Simulation summary

## HgNSbTi [P3m1, no. 156]
MS2 results
calculated band gap: 0.00 eV

## O4SiW [F-43m, no. 216], at 1.5 GPa
DFT-HSE06 results
calculated band gap: 0.00 eV

## BGaP2 [R3m, no. 160], +0.5% uniaxial strain along [0001]
DFT-PBEsol results
calculated band gap: 0.27 eV

## Al2CaO6Zr [P4/mmm, no. 123]
DFT-r2SCAN results
calculated band gap: 2.16 eV

## Mo2S3Se [P21/m, no. 11], -2.4% biaxial strain in the (001) plane
HSE06@PBE results
calculated band gap: 1.40 eV
observed: Mo2S3Se (alloy, P63/mmc): optical gap 1.79 eV (1 layer, photoluminescence)

## gallium nitride [P63/mmc, no. 194]
HSE06@PBE results
calculated band gap: 2.49 eV
observed: GaN (hexagonal, P63mc): band gap 3.4 eV

## Ge3Si [P-4m2], +3% shear strain between [100] and [001]
DFT-PBE results
calculated band gap: 0.00 eV

## Ba3O9Ti2Zr [P4mm, no. 99], at 15 GPa
rVV10 results
calculated band gap: 1.99 eV

## NiAs-type MoN [P63/mmc], -1.5% uniaxial strain along [0001]
LAK results
calculated band gap: 0.00 eV
observed: unstrained MoN (hexagonal, ordered, P63mc): band gap 0 eV (a metal, no gap)

## HfSi4Ta3 [Pmm2, no. 25], at 10 GPa
DFT-r2SCAN results
calculated band gap: 0.00 eV

## LiScSe2 [Imma, no. 74]
rSCAN results
calculated band gap: 1.25 eV

## α-potassium carbonate
HSE06@PBE results
calculated band gap: 5.34 eV

## InBr3 [P21/c]
PBE0 results
calculated band gap: 4.24 eV

## Sb2SeTe2, sheet, -0.5% uniaxial strain along a shortest lattice vector
DFT-PBEsol results
calculated band gap: 0.80 eV

## hexagonal nickel selenide [P63/mmc, no. 194], at 2.5 GPa
WC results
calculated band gap: 0.00 eV

## GeO4Sn [Pmn21, no. 31]
LAK results
calculated band gap: 1.60 eV

## NiPt2Ru [P4/mmm, no. 123], -2.4% uniaxial strain along [110]
SCAN results
calculated band gap: 0.00 eV

## GaInO3 [R3c, no. 161], +3% biaxial strain in the (0001) plane, other dimensions held
HSE06@PBE results
calculated band gap: 2.71 eV
observed: unstrained GaInO3 (β-Ga2O3 type, C2/m): band gap 3.3 eV (approximate)

## BiGeS4Sb, nanosheet
DFT-PBEsol results
remark: doubtful: so small a gap may close between the k-points
calculated band gap: 0.02 eV

## YPbPS [P4/mmm], -4.5% biaxial strain in the (001) plane
RPBE results
calculated band gap: 0.00 eV

## AgAlMo2O8 [P2/c, no. 13]
HSE06@PBE results
calculated band gap: 3.60 eV

## ZrSnPtSe6 [R3], -0.8% biaxial strain in the (0001) plane
DFT (LDA) results
calculated band gap: 0.47 eV

## AlAs2Ga [P-4m2, no. 115], -1.6% biaxial strain in the (001) plane
DFT-PBEsol results
calculated band gap: 1.13 eV

## AlCu2O4Sc [P-3m1, no. 164]
PBE+U results
calculated band gap: 2.31 eV